compound, space group, system, functional, remark, result, experiment
Mn3NiP, P4/mmm, -, GGA-PBE, not the ground state, electronic density of states near the Fermi level (within about 0.2 eV) 0.870 states/eV per atom; spin polarization near the Fermi level -35.33 %; largest single-site spin moment (m_max) 3.664 μ_B, -
columbite-type stannic oxide, -, -, HSE, -, calculated E_g^dir 3.046 eV, "SnO2 (Pbcn): band gap 3.74 eV (film, optical transmission)"
Zn2SSe, P3m1, +2% biaxial strain in the (11-20) plane, HSE06@PBE, -, calculated bandgap energy 2.21 eV, -
zinc blende indium(III) arsenide, "F-43m, No. 216", -2.4% (001) biaxial strain, GGA-PBEsol, -, cell volume per atom 28.1 Å^3/atom, unstrained InAs (F-43m): volume 27.79 Å³/atom (diffraction)